Simulation summary

At the hybrid DFT (HSE06) level, CrO6SbSr2 (No. 14) shows a maximum magnitude of the atomic-sphere moment μ(Cr) of 2.46 μB. In the lab, CrO6SbSr2 (P-1) shows an ordered moment of 2.368 μB (for Cr, 2 K, neutron powder diffraction). At the DFT (r2SCAN) level, Mn3Ni (No. 123) shows an average atomic basin volume of manganese from Bader analysis of 13.2 Å^3 and an average atomic basin volume of nickel from Bader analysis of 14.4 Å^3.